BiO₃Zn [R3]
functional: DD-RSH-CAM with spin-orbit coupling
theoretical band gap: 2.0 eV

S₂Y [C2/m]
functional: DFT (r2SCAN)
theoretical band gap: 2.2 eV

Cs2Pb2Se3 [I213]
functional: G0W0 with spin-orbit coupling
theoretical band gap: 1.7 eV

KNb₃O₈ [Cmcm]
functional: DD-r2SCANH with spin-orbit coupling
theoretical band gap: 5.3 eV
observed: band gap = 3.7 eV (powder)